Relaxed structures from a DFT study of Cu on Ge's site in GeO2 (P3121)

They can include metastable forms and reference structures, such as a clean host or a free molecule. Learned potentials proposed many of the starting structures, and made any amorphous part.

A periodic cell (CuGe53O108, atomic moments summing to 2.7 μB), relaxed in r2SCAN:
162
Lattice="7.4813 -4.3193 -11.3487 0 8.6387 -11.3487 7.4813 4.3193 11.3487" pbc="T T T"
O 8.042 2.629 -17.511
Ge 6.368 2.39 -17.022
O 5.733 3.957 -16.535
O 6.179 1.333 -15.618
O 3.683 5.654 -15.621
O 8.672 5.655 -15.612
Ge 7.218 -0.001 -15.131
Ge 4.723 4.321 -15.133
Ge 9.713 4.322 -15.13
O 8.674 2.988 -14.643
O 6.178 7.308 -14.646
O 11.166 7.304 -14.641
O 8.229 0.364 -13.729
O 5.738 4.682 -13.732
O 10.726 4.681 -13.728
Ge 8.861 1.931 -13.24
Ge 6.372 6.249 -13.245
Ge 11.36 6.248 -13.238
O 5.546 1.697 -12.752
O 3.055 6.003 -12.762
O 8.045 6.013 -12.752
O 8.039 2.626 -11.838
O 5.551 6.94 -11.842
O 10.538 6.941 -11.836
Ge 6.364 2.395 -11.35
Ge 3.871 6.712 -11.364
Ge 8.855 -1.936 -11.34
Ge 8.864 6.707 -11.349
O 8.218 -0.358 -10.869
O 10.723 3.95 -10.859
O 5.73 3.963 -10.865
O 3.24 8.306 -10.92
O 8.233 8.276 -10.862
O 13.22 8.272 -10.86
O 3.681 5.667 -9.951
O 8.63 -2.934 -9.891
O 6.175 1.338 -9.946
O 11.161 1.322 -9.941
O 13.659 5.649 -9.944
O 8.672 5.651 -9.946
Ge 7.215 0.004 -9.458
Ge 4.719 4.331 -9.464
Ge 9.713 4.319 -9.457
Cu 2.239 8.634 -9.458
Ge 7.224 8.638 -9.458
Ge 12.212 8.638 -9.457
O 6.177 -1.329 -8.968
O 3.68 2.997 -8.973
O 8.671 2.989 -8.968
O 1.137 7.256 -9.017
O 6.184 7.306 -8.973
O 11.17 7.307 -8.968
O 8.228 0.366 -8.057
O 5.73 4.686 -8.059
O 10.723 4.683 -8.054
O 8.233 9.002 -8.054
O 13.218 9.005 -8.053
O 3.239 8.969 -7.996
Ge 6.374 -2.387 -7.566
Ge 3.873 1.938 -7.57
Ge 8.86 1.933 -7.564
Ge 1.371 6.254 -7.572
Ge 6.366 6.251 -7.569
Ge 11.357 6.251 -7.565
O 8.041 -2.623 -7.064
O 5.545 1.699 -7.079
O 10.533 1.694 -7.074
O 3.045 6.016 -7.079
O 8.039 6.011 -7.076
O 13.028 6.008 -7.071
O 5.55 -1.691 -6.165
O 10.535 -1.686 -6.152
O 3.051 2.626 -6.165
O 8.039 2.627 -6.162
O 13.027 2.62 -6.161
O 5.542 6.945 -6.168
O 10.534 6.944 -6.164
Ge 3.877 -1.929 -5.676
Ge 8.859 -1.926 -5.666
Ge 1.378 2.387 -5.674
Ge 6.364 2.391 -5.675
Ge 11.353 2.387 -5.672
Ge 3.869 6.706 -5.678
Ge 8.86 6.707 -5.675
O 3.242 -0.361 -5.188
O 8.228 -0.356 -5.183
O 0.746 3.955 -5.186
O 5.73 3.958 -5.187
O 10.721 3.956 -5.186
O 3.245 8.278 -5.185
O 8.225 8.274 -5.189
O 1.191 1.332 -4.269
O 6.173 1.337 -4.27
O 11.162 1.33 -4.268
O 3.679 5.652 -4.273
O 8.669 5.651 -4.271
O 6.176 9.969 -4.27
Ge 2.231 -0.002 -3.784
Ge 7.215 0.006 -3.782
Ge 12.204 -0.001 -3.781
Ge 4.72 4.32 -3.783
Ge 9.711 4.32 -3.783
Ge 7.215 8.634 -3.785
O 3.679 2.988 -3.293
O 8.67 2.988 -3.294
O 13.662 2.984 -3.294
O 6.173 7.303 -3.296
O 11.163 7.309 -3.296
O 8.672 11.622 -3.301
O 3.245 0.362 -2.382
O 8.226 0.366 -2.379
O 13.215 0.362 -2.379
O 5.731 4.681 -2.381
O 10.722 4.683 -2.381
O 8.229 8.995 -2.385
Ge 3.869 1.933 -1.888
Ge 8.861 1.933 -1.89
Ge 13.85 1.928 -1.889
Ge 6.365 6.248 -1.891
Ge 11.354 6.252 -1.893
Ge 8.861 10.564 -1.899
O 0.56 1.684 -1.397
O 5.543 1.694 -1.399
O 10.534 1.694 -1.401
O 3.052 6.011 -1.4
O 8.039 6.011 -1.403
O 5.551 10.328 -1.399
O 3.046 2.624 -0.487
O 8.039 2.627 -0.489
O 13.028 2.629 -0.492
O 5.546 6.939 -0.486
O 10.533 6.944 -0.49
O 8.043 11.26 -0.499
Ge 6.366 2.387 0.002
Ge 11.357 2.388 0
Ge 3.874 6.7 0.005
Ge 8.86 6.706 -0.002
Ge 6.375 11.025 0.002
O 5.729 3.952 0.492
O 10.723 3.956 0.487
O 8.227 8.273 0.49
O 6.182 1.331 1.406
O 11.169 1.33 1.402
O 8.67 5.65 1.403
Ge 4.719 4.307 1.898
Ge 9.712 4.319 1.89
Ge 7.216 8.633 1.892
O 3.679 2.972 2.385
O 8.672 2.987 2.38
O 6.175 7.301 2.381
O 5.731 4.675 3.298
O 10.723 4.689 3.291
O 8.221 8.994 3.302
Ge 3.868 1.927 3.796
Ge 8.863 1.931 3.783
Ge 6.363 6.243 3.785
O 5.549 1.702 4.273
O 10.536 1.697 4.271
O 8.038 6.01 4.273
O 8.043 2.625 5.186
Ge 6.37 2.39 5.678
O 5.736 3.957 6.166

A periodic cell (CuGe53O108, charge +2, atomic moments summing to 0.8 μB), relaxed in r2SCAN with forces of up to 0.21 eV/Å left:
162
Lattice="7.4813 -4.3193 -11.3487 0 8.6387 -11.3487 7.4813 4.3193 11.3487" pbc="T T T"
O 7.955 2.457 -17.44
Ge 6.25 2.396 -16.956
O 5.696 3.986 -16.534
O 8.607 5.599 -15.651
O 3.695 5.741 -15.664
O 6.239 1.351 -15.5
Ge 7.236 -0.014 -15.131
Ge 9.685 4.325 -15.113
Ge 4.688 4.397 -15.123
O 8.71 2.887 -14.673
O 6.182 7.312 -14.706
O 11.158 7.22 -14.619
O 5.78 4.697 -13.777
O 8.329 0.278 -13.652
O 10.635 4.639 -13.661
Ge 6.432 6.267 -13.304
Ge 8.883 2.039 -13.157
Ge 11.347 6.19 -13.192
O 3.072 5.981 -12.856
O 5.532 1.714 -12.768
O 8.105 6.032 -12.81
Ge 8.8 -1.059 -12.268
O 5.618 6.909 -11.887
O 7.96 2.698 -11.84
O 10.561 6.917 -11.793
Ge 3.898 6.792 -11.514
Ge 8.867 6.702 -11.359
Ge 6.275 2.44 -11.343
O 3.287 8.397 -11.207
O 8.31 -0.138 -10.897
O 5.674 4.017 -10.892
O 8.248 8.271 -10.866
O 10.733 3.885 -10.837
O 13.248 8.228 -10.842
O 6.115 1.339 -9.968
O 8.651 5.621 -9.977
O 3.67 5.829 -10.018
O 11.127 1.227 -9.88
O 13.72 5.652 -9.849
Ge 7.217 0.049 -9.503
Ge 9.695 4.303 -9.466
Ge 4.648 4.452 -9.519
Ge 7.24 8.632 -9.463
Ge 12.22 8.634 -9.459
Cu 3.093 8.697 -9.472
O 1.154 8.584 -9.355
O 6.316 -1.407 -9.115
O 8.664 2.96 -8.989
O 3.628 3.089 -9.044
O 6.169 7.323 -8.98
O 11.192 7.3 -8.953
O 0.738 7.505 -8.918
O 8.213 0.363 -8.091
O 5.649 4.728 -8.089
O 10.699 4.668 -8.062
O 8.243 8.994 -8.057
O 13.234 9.031 -8.063
Ge 3.891 2.007 -7.679
O 3.288 8.916 -7.724
Ge 6.389 -2.347 -7.608
Ge 8.869 1.918 -7.579
Ge 11.314 6.233 -7.557
Ge 6.346 6.259 -7.584
O 8.055 -2.585 -7.096
O 10.534 1.665 -7.069
O 5.535 1.767 -7.123
O 8.007 5.987 -7.079
O 12.958 5.925 -6.97
O 2.971 5.786 -6.829
Ge 1.3 5.349 -6.653
O 5.535 -1.58 -6.264
O 2.988 2.722 -6.31
O 8.054 2.617 -6.18
O 13.016 2.594 -6.158
O 10.497 6.942 -6.166
O 5.51 6.975 -6.199
O 10.558 -1.646 -6.058
Ge 1.402 2.258 -5.758
Ge 3.876 -1.877 -5.75
Ge 8.863 -1.927 -5.668
Ge 6.374 2.423 -5.713
Ge 11.335 2.357 -5.658
Ge 8.824 6.695 -5.68
Ge 3.894 6.71 -5.598
O 3.147 -0.335 -5.279
O 0.842 4.015 -5.268
O 8.237 -0.352 -5.199
O 10.735 3.934 -5.171
O 5.783 4.014 -5.23
O 8.175 8.254 -5.195
O 3.256 8.267 -5.117
O 11.174 1.296 -4.252
O 6.157 1.356 -4.318
O 8.655 5.643 -4.273
O 1.24 1.417 -4.237
O 3.74 5.675 -4.17
O 6.188 9.96 -4.214
Ge 12.168 -0.08 -3.794
Ge 2.215 -0.027 -3.814
Ge 7.204 0.029 -3.823
Ge 4.809 4.325 -3.794
Ge 9.698 4.315 -3.789
Ge 7.207 8.599 -3.759
O 13.745 2.922 -3.411
O 3.757 2.959 -3.423
O 8.656 2.988 -3.302
O 6.166 7.267 -3.263
O 11.166 7.344 -3.319
O 8.607 11.671 -3.265
O 3.283 0.358 -2.477
O 13.166 0.308 -2.367
O 8.184 0.373 -2.395
O 10.735 4.698 -2.409
O 8.248 8.976 -2.386
O 5.77 4.628 -2.348
Ge 3.92 1.918 -2.001
Ge 8.83 1.93 -1.901
Ge 13.74 1.891 -1.944
Ge 6.379 6.21 -1.863
Ge 11.333 6.275 -1.92
Ge 8.856 10.553 -1.901
O 5.529 1.649 -1.388
O 10.501 1.68 -1.41
O 0.477 1.823 -1.435
O 8.059 6.011 -1.395
O 2.994 5.906 -1.27
O 5.531 10.229 -1.345
O 2.994 2.836 -0.767
O 12.955 2.713 -0.609
O 8.017 2.632 -0.496
O 5.54 6.871 -0.457
O 10.538 6.963 -0.501
O 8.041 11.188 -0.468
Ge 6.355 2.364 0.003
Ge 11.315 2.396 -0.02
Ge 8.873 6.707 0.008
Ge 6.368 10.961 0.026
Ge 3.896 6.623 0.098
O 5.659 3.898 0.506
O 10.693 3.958 0.483
O 8.212 8.26 0.519
O 6.169 1.302 1.4
O 11.2 1.333 1.38
O 8.665 5.665 1.417
Ge 4.662 4.181 1.936
Ge 9.694 4.321 1.892
Ge 7.191 8.557 1.918
O 3.677 2.81 2.438
O 8.649 3.005 2.405
O 6.113 7.248 2.383
O 5.676 4.594 3.326
O 10.743 4.739 3.255
O 8.26 8.758 3.329
Ge 8.866 1.923 3.786
Ge 6.28 6.171 3.775
Ge 3.911 1.871 3.949
O 10.561 1.701 4.213
O 5.628 1.736 4.321
O 7.962 5.907 4.279
O 8.116 2.599 5.24
Ge 6.443 2.374 5.74
O 5.795 3.943 6.219

A periodic cell (CuGe23O48, charge +2, atomic moments summing to 0.9 μB), relaxed in r2SCAN with forces of up to 0.86 eV/Å left:
72
Lattice="-4.9875 -8.6387 0 -9.9751 0 0 0 0 -11.3487" pbc="T T T"
Ge -8.877 -6.328 -11.323
O -6.561 -0.195 -11.194
O -1.838 -0.331 -10.896
O -9.401 -4.743 -10.822
O -4.213 -4.552 -10.775
O -9.152 -7.548 -9.986
O -6.337 -2.832 -9.973
O -11.32 -2.878 -9.909
Cu -11.048 -8.445 -9.537
Ge -5.337 -4.193 -9.455
Ge -2.809 -0.003 -9.459
Ge -10.336 -4.243 -9.412
O -6.348 -5.559 -8.988
O -8.479 -1.22 -9.042
O -7.896 -0.016 -9.037
O -11.297 -5.612 -8.855
O -3.842 -1.322 -8.928
O -6.791 -8.153 -8.105
O -9.189 -3.794 -8.144
O -4.318 -3.92 -8.039
O -11.093 -8.26 -7.754
Ge -6.084 -6.614 -7.592
Ge -3.594 -2.401 -7.541
Ge -8.49 -2.342 -7.499
Ge -10.934 -6.528 -7.377
O -4.378 -6.851 -7.197
O -9.203 -6.517 -7.09
O -1.898 -2.64 -7.131
O -6.846 -2.652 -7.015
O -9.412 -1.564 -6.231
O -6.727 -6.001 -6.051
O -4.353 -1.713 -6.099
O -11.907 -5.956 -6.048
Ge -13.602 -6.285 -5.699
Ge -11.066 -1.951 -5.714
Ge -8.415 -6.139 -5.561
Ge -6.016 -1.957 -5.597
O -6.76 -0.428 -5.174
O -1.746 -0.392 -5.23
O -4.222 -4.742 -5.066
O -9.051 -4.583 -5.049
O -13.89 -7.4 -4.361
O -8.793 -7.349 -4.324
O -11.273 -3.015 -4.327
O -6.214 -3.005 -4.178
Ge -2.815 -0.093 -3.872
Ge -5.338 -4.456 -3.756
Ge -10.246 -4.333 -3.768
Ge -7.873 -0.094 -3.848
O -11.294 -5.707 -3.431
O -8.877 -1.45 -3.352
O -3.83 -1.472 -3.39
O -6.507 -5.631 -3.189
O -6.882 -8.383 -2.391
O -11.907 -8.308 -2.427
O -4.215 -4.125 -2.254
O -9.369 -4 -2.273
Ge -11.231 -6.751 -2.011
Ge -8.676 -2.431 -1.891
Ge -3.582 -2.395 -1.923
Ge -6.395 -6.796 -1.841
O -9.606 -7.015 -1.412
O -4.684 -6.843 -1.382
O -6.988 -2.696 -1.446
O -1.936 -2.679 -1.404
Ge -3.82 -5.423 -0.857
O -12.111 -5.841 -0.752
O -4.432 -1.804 -0.531
O -9.446 -1.677 -0.486
O -7.175 -6.174 -0.391
Ge -6.156 -1.887 -0.129
Ge -1.147 -1.893 -0.016

A periodic cell (CuGe23O48, charge +3, net moment 2 μB), relaxed in HSE06 with forces of up to 0.15 eV/Å left:
72
Lattice="-4.9875 -8.6387 0 -9.9751 0 0 0 0 -11.3487" pbc="T T T"
Ge -8.667 -6.27 -11.347
Ge -11.066 -1.988 -11.294
O -6.649 -0.291 -11.159
O -9.306 -4.741 -10.839
O -4.119 -4.494 -10.846
O -1.713 -0.439 -10.816
O -8.783 -7.343 -9.98
O -6.268 -2.868 -10.026
O -11.201 -2.995 -9.869
Ge -7.711 -8.613 -9.47
Cu -11.866 -8.509 -9.52
Ge -5.251 -4.201 -9.535
Ge -10.243 -4.371 -9.434
O -8.936 -0.09 -9.353
O -6.161 -5.616 -9.104
O -11.247 -5.718 -8.927
O -3.802 -1.228 -8.936
O -9.289 -1.111 -8.86
O -6.694 -8.156 -8.121
O -9.157 -4.102 -8.078
O -4.329 -3.847 -8.108
O -11.674 -8.2 -7.809
Ge -6.04 -6.611 -7.678
Ge -3.685 -2.326 -7.59
Ge -11.063 -6.558 -7.416
O -4.401 -6.822 -7.124
O -2.058 -2.6 -7.052
O -9.426 -6.902 -6.991
O -7.011 -2.913 -6.704
Ge -8.678 -3.307 -6.645
O -6.895 -5.935 -6.292
O -4.539 -1.639 -6.233
O -11.957 -5.891 -6.117
O -9.539 -1.912 -6.12
Ge -8.46 -6.317 -5.689
Ge -3.64 -6.221 -5.675
Ge -1.25 -1.949 -5.67
Ge -6.083 -1.965 -5.542
O -9.086 -4.601 -5.315
O -6.811 -0.446 -5.15
O -1.745 -0.368 -5.182
O -4.223 -4.686 -5.093
O -13.794 -7.311 -4.336
O -8.645 -7.245 -4.252
O -11.342 -3.06 -4.318
O -6.064 -2.894 -4.056
Ge -12.792 -8.629 -3.795
Ge -7.691 -8.636 -3.781
Ge -10.211 -4.261 -3.827
Ge -5.236 -4.365 -3.738
O -11.018 -5.744 -3.527
O -6.33 -5.605 -3.271
O -3.677 -1.382 -3.339
O -8.822 -1.287 -3.245
O -11.776 -8.182 -2.458
O -9.189 -3.911 -2.492
O -6.741 -8.264 -2.376
O -4.114 -4.035 -2.265
Ge -11.06 -6.67 -2.035
Ge -6.226 -6.688 -1.89
Ge -8.616 -2.37 -1.896
Ge -3.516 -2.308 -1.891
O -9.506 -6.967 -1.356
O -4.548 -6.731 -1.411
O -6.962 -2.665 -1.449
O -1.93 -2.672 -1.327
O -11.989 -5.704 -0.891
Ge -3.686 -5.325 -0.921
O -4.444 -1.708 -0.586
O -7.042 -5.994 -0.535
O -9.421 -1.794 -0.464
Ge -6.111 -1.923 -0.143

A periodic cell (CuGe23O48, charge +2, net moment 1 μB), relaxed in HSE06:
72
Lattice="-4.9875 -8.6387 0 -9.9751 0 0 0 0 -11.3487" pbc="T T T"
Ge -8.666 -6.271 -11.339
Ge -11.059 -2.02 -11.278
O -6.749 -0.298 -11.208
O -9.32 -4.758 -10.819
O -4.103 -4.534 -10.824
O -1.699 -0.461 -10.81
O -8.766 -7.362 -9.993
O -6.265 -2.869 -10.048
O -11.222 -3.039 -9.872
Ge -7.692 -8.618 -9.466
Cu -11.842 -8.547 -9.491
Ge -5.26 -4.191 -9.549
Ge -10.261 -4.41 -9.4
O -8.946 -0.029 -9.367
O -6.18 -5.597 -9.099
O -11.246 -5.744 -8.897
O -3.777 -1.238 -8.941
O -9.327 -1.053 -8.897
O -6.698 -8.134 -8.113
O -9.126 -4.057 -8.108
O -4.341 -3.839 -8.114
O -11.73 -8.266 -7.755
Ge -6.05 -6.583 -7.668
Ge -3.683 -2.328 -7.594
Ge -11.114 -6.716 -7.428
O -4.421 -6.782 -7.116
O -2.052 -2.594 -7.055
O -9.423 -6.881 -7.008
Ge -8.677 -3.294 -6.655
O -7.006 -2.916 -6.698
O -6.909 -5.915 -6.282
O -4.516 -1.654 -6.219
O -11.926 -5.886 -6.128
O -9.535 -1.907 -6.103
Ge -8.486 -6.309 -5.707
Ge -3.597 -6.217 -5.691
Ge -1.249 -1.95 -5.67
Ge -6.08 -1.948 -5.56
O -9.085 -4.584 -5.316
O -1.748 -0.371 -5.178
O -4.198 -4.689 -5.082
O -6.795 -0.446 -5.126
O -13.792 -7.313 -4.352
O -8.639 -7.233 -4.257
O -11.348 -3.058 -4.315
O -6.044 -2.886 -4.071
Ge -12.793 -8.623 -3.795
Ge -7.697 -8.627 -3.783
Ge -10.21 -4.257 -3.836
Ge -5.224 -4.357 -3.746
O -11.005 -5.741 -3.52
O -6.332 -5.584 -3.27
O -3.675 -1.37 -3.325
O -8.825 -1.268 -3.219
O -11.756 -8.178 -2.478
O -9.181 -3.904 -2.508
O -6.742 -8.249 -2.381
O -4.109 -4.03 -2.264
Ge -11.057 -6.674 -2.03
Ge -6.225 -6.673 -1.896
Ge -8.591 -2.375 -1.889
Ge -3.524 -2.3 -1.875
O -6.942 -2.688 -1.455
O -9.495 -6.956 -1.362
O -4.544 -6.726 -1.431
O -1.931 -2.667 -1.329
O -11.985 -5.694 -0.903
Ge -3.684 -5.326 -0.921
O -4.444 -1.723 -0.564
O -7.039 -5.997 -0.533
O -9.42 -1.84 -0.457
Ge -6.14 -1.862 -0.143

A periodic cell (CuGe23O48, charge +1, net moment 2 μB), relaxed in HSE06 with forces of up to 0.54 eV/Å left:
72
Lattice="-4.9875 -8.6387 0 -9.9751 0 0 0 0 -11.3487" pbc="T T T"
Ge -8.694 -6.292 -11.33
Ge -11.09 -2.018 -11.286
O -6.731 -0.272 -11.133
O -9.323 -4.767 -10.818
O -4.201 -4.549 -10.837
O -1.706 -0.455 -10.812
O -8.746 -7.359 -9.965
O -6.298 -2.861 -10.03
O -11.33 -3.109 -9.946
Ge -5.284 -4.171 -9.511
Cu -11.854 -8.576 -9.387
Ge -7.655 -8.602 -9.441
Ge -10.293 -4.403 -9.418
O -8.814 -0.227 -9.278
O -6.224 -5.547 -9.016
O -11.213 -5.761 -8.869
O -3.719 -1.235 -8.909
O -9.259 -1.361 -8.836
O -6.646 -8.128 -8.106
O -9.215 -3.936 -8.111
O -4.297 -3.827 -8.121
O -11.608 -8.276 -7.647
Ge -6.031 -6.578 -7.614
Ge -3.607 -2.335 -7.574
Ge -8.62 -2.469 -7.452
Ge -11.012 -6.702 -7.384
O -4.367 -6.76 -7.146
O -1.972 -2.623 -7.056
O -9.312 -6.784 -7.017
O -6.954 -2.586 -7.04
O -6.814 -5.969 -6.173
O -4.446 -1.697 -6.184
O -11.878 -5.9 -6.094
O -9.456 -1.779 -6.113
Ge -13.525 -6.253 -5.692
Ge -11.124 -2.005 -5.656
Ge -6.08 -1.911 -5.664
Ge -8.456 -6.199 -5.642
O -1.735 -0.447 -5.176
O -9.063 -4.651 -5.128
O -4.155 -4.734 -5.062
O -6.73 -0.441 -5.059
O -13.8 -7.378 -4.386
O -8.667 -7.304 -4.297
O -11.258 -3.076 -4.296
O -6.15 -2.981 -4.263
Ge -5.262 -4.376 -3.803
Ge -10.168 -4.344 -3.815
Ge -7.816 -0.028 -3.772
Ge -2.741 -0.04 -3.831
O -11.136 -5.723 -3.415
O -6.376 -5.577 -3.275
O -3.731 -1.4 -3.332
O -8.843 -1.313 -3.216
O -6.78 -8.274 -2.417
O -11.839 -8.195 -2.41
O -9.261 -3.948 -2.387
O -4.175 -4.034 -2.279
Ge -11.131 -6.689 -1.968
Ge -6.276 -6.698 -1.934
Ge -8.632 -2.414 -1.875
Ge -3.565 -2.319 -1.88
O -4.591 -6.735 -1.471
O -6.961 -2.654 -1.45
O -9.561 -6.991 -1.319
O -1.965 -2.65 -1.343
Ge -3.753 -5.338 -0.92
O -12.063 -5.728 -0.818
O -7.074 -6.035 -0.552
O -4.471 -1.735 -0.56
O -9.444 -1.845 -0.442
Ge -6.167 -1.835 -0.123

A periodic cell (CuGe23O48, charge -1, net moment 2 μB), relaxed in HSE06:
72
Lattice="-4.9875 -8.6387 0 -9.9751 0 0 0 0 -11.3487" pbc="T T T"
Ge -11.098 -2.018 -11.305
Ge -6.161 -1.806 -11.318
O -4.275 -4.604 -10.92
O -6.789 -0.259 -10.917
O -9.204 -4.744 -10.795
O -1.715 -0.462 -10.809
O -8.71 -7.344 -9.993
O -13.775 -7.145 -9.973
O -6.234 -2.903 -9.954
O -11.246 -3.101 -9.95
Cu -12.868 -8.631 -9.453
Ge -7.69 -8.638 -9.458
Ge -5.224 -4.237 -9.508
Ge -10.213 -4.4 -9.407
O -11.217 -5.738 -8.961
O -6.255 -5.537 -8.965
O -8.773 -1.491 -8.948
O -3.72 -1.294 -8.923
O -6.701 -8.175 -8.108
O -4.215 -3.894 -8.121
O -11.774 -8.378 -7.99
O -9.263 -4.029 -7.998
Ge -11.143 -6.831 -7.593
Ge -6.106 -6.621 -7.611
Ge -8.606 -2.462 -7.562
Ge -3.612 -2.369 -7.56
O -9.485 -6.993 -7.044
O -4.491 -6.884 -7.047
O -6.977 -2.722 -6.993
O -1.978 -2.605 -7.025
O -11.948 -6.062 -6.226
O -6.992 -6.019 -6.236
O -9.431 -1.796 -6.158
O -4.484 -1.732 -6.195
Ge -13.58 -6.266 -5.688
Ge -8.625 -6.292 -5.713
Ge -11.075 -1.975 -5.659
Ge -6.131 -1.963 -5.687
O -9.217 -4.756 -5.156
O -4.211 -4.725 -5.15
O -6.728 -0.425 -5.146
O -1.717 -0.433 -5.149
O -13.731 -7.339 -4.319
O -8.713 -7.34 -4.317
O -11.227 -3.032 -4.282
O -6.228 -2.992 -4.28
Ge -10.195 -4.337 -3.783
Ge -5.209 -4.302 -3.784
Ge -7.722 0 -3.783
Ge -2.711 -0.001 -3.784
O -11.213 -5.647 -3.288
O -6.24 -5.608 -3.288
O -8.741 -1.301 -3.251
O -3.723 -1.303 -3.252
O -11.72 -8.213 -2.417
O -6.709 -8.206 -2.418
O -9.2 -3.914 -2.416
O -4.236 -3.883 -2.408
Ge -11.12 -6.675 -1.879
Ge -6.091 -6.665 -1.91
Ge -8.595 -2.372 -1.879
Ge -3.644 -2.347 -1.852
O -9.474 -6.908 -1.37
O -4.446 -6.843 -1.412
O -6.964 -2.575 -1.337
O -2.012 -2.623 -1.328
O -11.967 -5.919 -0.572
O -6.968 -6.035 -0.542
O -9.485 -1.755 -0.522
O -4.504 -1.64 -0.524
Ge -8.602 -6.27 -0.006
Ge -3.625 -6.173 -0.008

A periodic cell (CuGe23O48, charge -2, net moment 1 μB), relaxed in HSE06 with forces of up to 0.11 eV/Å left:
72
Lattice="-4.9875 -8.6387 0 -9.9751 0 0 0 0 -11.3487" pbc="T T T"
Ge -3.678 -6.29 -11.305
Ge -11.035 -2.078 -11.27
O -4.25 -4.672 -10.881
O -6.567 -0.184 -10.947
O -9.242 -4.806 -10.773
O -1.659 -0.514 -10.818
O -14.013 -7.37 -10.076
O -8.618 -7.371 -10.002
O -11.291 -3.192 -9.959
O -6.235 -2.901 -10.035
Ge -5.247 -4.23 -9.532
Cu -7.787 -0.062 -9.46
Ge -2.615 -0.023 -9.46
Ge -10.249 -4.473 -9.376
O -6.289 -5.512 -8.957
O -11.232 -5.817 -8.903
O -3.639 -1.319 -8.943
O -9.08 -1.323 -8.83
O -6.691 -8.166 -8.071
O -4.273 -3.867 -8.118
O -9.286 -4.017 -8.006
O -11.589 -8.521 -7.917
Ge -11.089 -6.953 -7.55
Ge -6.077 -6.606 -7.621
Ge -8.719 -2.396 -7.59
Ge -3.629 -2.36 -7.559
O -4.451 -6.836 -7.078
O -7.061 -2.685 -7.057
O -9.4 -6.948 -7.049
O -2.027 -2.652 -6.954
O -11.894 -6.139 -6.186
O -6.935 -6.006 -6.215
O -4.531 -1.677 -6.239
O -9.451 -1.894 -6.055
Ge -6.196 -1.908 -5.782
Ge -13.545 -6.267 -5.697
Ge -8.577 -6.26 -5.703
Ge -11.103 -2.022 -5.601
O -4.148 -4.709 -5.17
O -9.22 -4.756 -5.122
O -1.71 -0.454 -5.129
O -6.784 -0.412 -5.131
O -6.216 -2.971 -4.379
O -13.781 -7.34 -4.333
O -8.693 -7.326 -4.319
O -11.256 -3.075 -4.218
Ge -12.76 -8.63 -3.769
Ge -7.681 -8.619 -3.775
Ge -5.189 -4.253 -3.845
Ge -10.18 -4.356 -3.729
O -6.244 -5.539 -3.329
O -11.2 -5.645 -3.193
O -8.795 -1.273 -3.19
O -3.679 -1.293 -3.232
O -4.201 -3.869 -2.466
O -11.74 -8.215 -2.428
O -6.688 -8.151 -2.431
O -9.116 -3.923 -2.418
Ge -6.076 -6.595 -1.952
Ge -8.533 -2.379 -1.857
Ge -3.547 -2.379 -1.868
Ge -11.143 -6.712 -1.802
O -4.429 -6.765 -1.493
O -9.476 -6.95 -1.354
O -1.907 -2.641 -1.353
O -6.873 -2.508 -1.4
O -6.979 -5.978 -0.592
O -12.001 -5.98 -0.496
O -4.376 -1.72 -0.508
O -9.397 -1.867 -0.443
Ge -8.585 -6.297 -0.01
Ge -6.063 -1.739 -0.011

A periodic cell (CuGe23O48, charge -3), relaxed in HSE06:
72
Lattice="-4.9875 -8.6387 0 -9.9751 0 0 0 0 -11.3487" pbc="T T T"
Ge -3.714 -6.249 -11.208
Ge -11.007 -2.11 -11.237
O -6.533 -0.079 -11.115
O -4.291 -4.581 -10.945
O -1.639 -0.535 -10.82
O -9.253 -4.82 -10.749
O -8.589 -7.377 -10.002
O -11.325 -3.257 -9.969
O -6.24 -2.827 -10.044
O -14.09 -7.141 -9.861
Ge -5.261 -4.17 -9.567
Cu -7.858 -0.158 -9.592
Ge -2.573 -0.015 -9.459
Ge -10.263 -4.507 -9.341
O -9.197 -1.51 -8.998
O -11.247 -5.847 -8.882
O -6.329 -5.418 -8.947
O -3.602 -1.298 -8.926
O -6.65 -8.128 -8.086
O -4.273 -3.84 -8.147
O -9.3 -4.08 -7.962
O -11.634 -8.562 -7.831
Ge -6.038 -6.556 -7.663
Ge -8.732 -2.414 -7.674
Ge -3.623 -2.353 -7.556
Ge -11.122 -7.002 -7.536
O -9.407 -6.966 -7.058
O -4.445 -6.811 -7.052
O -7.078 -2.695 -7.097
O -2.03 -2.669 -6.942
O -11.885 -6.121 -6.159
O -6.926 -6.005 -6.242
O -4.538 -1.678 -6.242
O -9.438 -1.888 -6.114
Ge -6.226 -1.877 -5.842
Ge -8.566 -6.276 -5.732
Ge -13.535 -6.249 -5.68
Ge -11.067 -2.054 -5.607
O -4.149 -4.689 -5.169
O -9.213 -4.796 -5.093
O -1.669 -0.486 -5.117
O -6.799 -0.406 -5.129
O -6.231 -2.954 -4.424
O -13.794 -7.326 -4.316
O -8.656 -7.348 -4.344
O -11.23 -3.114 -4.229
Ge -5.2 -4.217 -3.858
Ge -12.782 -8.635 -3.776
Ge -7.647 -8.63 -3.778
Ge -10.189 -4.415 -3.707
O -6.224 -5.521 -3.314
O -8.809 -1.292 -3.211
O -3.644 -1.296 -3.219
O -11.214 -5.677 -3.131
O -4.196 -3.853 -2.487
O -11.748 -8.238 -2.449
O -6.66 -8.137 -2.437
O -9.112 -3.951 -2.415
Ge -6.057 -6.582 -1.937
Ge -8.53 -2.399 -1.877
Ge -3.536 -2.382 -1.845
Ge -11.188 -6.766 -1.727
O -4.437 -6.786 -1.413
O -6.874 -2.52 -1.412
O -9.495 -6.953 -1.339
O -1.897 -2.648 -1.332
O -6.998 -5.969 -0.601
O -12.043 -5.967 -0.463
O -9.4 -1.879 -0.475
O -4.373 -1.715 -0.505
Ge -8.595 -6.299 -0.004
Ge -6.084 -1.671 -0.035
